Q: What does GFN1-xTB (tight binding) give for orthorhombic VMo3S8 (space group Imm2) (+1.5% shear strain between [100] and [001])?
A: The calculated band-gap energy is 0.00 eV.

Q: What does rSCAN give for monoclinic Cu6SeO5 (space group Cm)?
A: The calculated band-gap energy is 0.00 eV.

Q: What does HSE06 hybrid DFT give for hexagonal BN (space group P-6m2)?
A: The calculated band-gap energy is 5.70 eV.
Experimentally, BN (P-6m2) has an optical gap of 6.04 eV (deep-UV cryogenic micro-photoluminescence of the exciton).

Task: estimate the GGA-PBEsol result for cubic SiGe7 (space group P-43m) (-0.5% biaxial strain in the (001) plane) (remark: doubtful: the gap is so narrow that the bands may be crossed or inverted).
Answer: calculated band-gap energy 0.02 eV

Q: What does HSE06@PBE give for monoclinic PtHfS4 (space group P2/m)?
A: The calculated band-gap energy is 1.31 eV.

Task: estimate the DFT-LDA result for trigonal GaInN2 (space group P3m1).
Answer: calculated band-gap energy 0.45 eV
Measurements on In0.5Ga0.5N (alloy, wurtzite, P63mc) find a band gap of 1.75 eV (film, 295 K, optical absorption).

Task: estimate the GGA-PBEsol result for ZrCuSiAs-type MnLaAsO (at 4 GPa).
Answer: calculated band-gap energy 0.23 eV
Measurements on MnLaAsO (tetragonal, P4/nmm) at ambient pressure find a band gap of 1.07 eV (ceramic, DC resistivity).

Q: What does GGA-PBE give for orthorhombic AlRe2Y2Sb (space group Amm2)?
A: The calculated band-gap energy is 0.00 eV.

Task: estimate the GGA-PBEsol result for orthorhombic In3P2As (space group Imm2).
Answer: calculated band-gap energy 0.21 eV

Q: What does GGA-PBEsol give for monoclinic Al2CdSe2Te2 (space group C2) (-1.5% biaxial strain in the (001) plane)?
A: The calculated band-gap energy is 1.50 eV.

Q: What does rev-vdW-DF2 give for trigonal WSTe (space group P-3m1)?
A: The calculated band-gap energy is 0.30 eV.

Task: estimate the GW (G0W0@PBE) result for monoclinic NaOH (space group P21/m) (-3% uniaxial strain along [100]).
Answer: calculated band-gap energy 5.62 eV

Q: What does GGA-PBEsol give for trigonal Si3CGe2 (space group P3m1) (-4.5% biaxial strain in the (0001) plane)?
A: The calculated band-gap energy is 0.00 eV.

Task: estimate the HSE06 hybrid DFT result for tetragonal Sn2PbBaO6 (space group P4/mmm).
Answer: calculated band-gap energy 2.93 eV

Task: estimate the r2SCAN meta-GGA result for monoclinic Zn5Mg3S8 (space group Pm) (-1% biaxial strain in the (100) plane).
Answer: calculated band-gap energy 2.99 eV

Task: estimate the HSE06@PBE result for hexagonal GaLuO3 (space group P63/mmc) (-0.5% biaxial strain in the (0001) plane).
Answer: calculated band-gap energy 4.45 eV